Computed values

We ran r²SCAN+rVV10 on the point defect Ti_{In} (site 2 of 2) in ε-InSe (1 in 16) (remark: doubtful: the run may have ended in a false, metastable or unconverged electronic or spin state) and found that its theoretical widest band gap in the vicinity of the Fermi level is 0.444 eV and its theoretical energy separation between the highest filled and lowest empty states is 0.000 eV. Experiment gives undoped InSe (P-6m2) a band gap of 1.31 eV (4 K, near-band-edge photoluminescence peak).